orthorhombic V3GeN (space group Cmcm), C_{N} defect, substituted fraction x = 1/6
functional: DFT-r2SCAN
DOS within ~0.4 eV of E_F: 0.713 states/eV per atom

Ga2CS (space group R3m), (11-20) surface, 5.3 Å film
functional: HSE06@PBE
ionization potential (IP): 5.44 eV

Ta2VN3 (space group P-62m), (10-11) surface, 7.2 Å film
functional: DFT-r2SCAN
DOS within ~0.2 eV of E_F: 0.422 states/eV per atom

(110)-oriented ZB gallium arsenide surface, 16.3 Å thick
functional: HSE06@PBE
EA: 3.90 eV
experiment: electron affinity = 4.07 eV (single crystal, (110) face, photoelectric threshold minus gap)

(11-20)-oriented wurtzite boron phosphide surface, 4.8 Å thick
functional: HSE06@PBE
calculated VBM–CBM gap: 0.97 eV
experiment: bulk BP (F-43m): band gap = 2.1 eV

monoclinic ZrTiSeS5 (space group Pm), two-dimensional (2D) nanosheet, N = 2 layers
functional: DFT-HSE06
remark: doubtful: the run may have ended in a false, metastable or unconverged electronic or spin state
ionization potential (IP): 6.42 eV

hexagonal ScAlCO (space group P63mc), neutral V_{C} defect, 32-atom supercell, referenced to the pure elements
functional: DFT-PBEsol
E_form: 2.51 eV

(110)-oriented cubic MnPtSb surface (space group F-43m), 6.6 Å thick
functional: BLYP
max. atomic spin moment m_s: 4.053 μB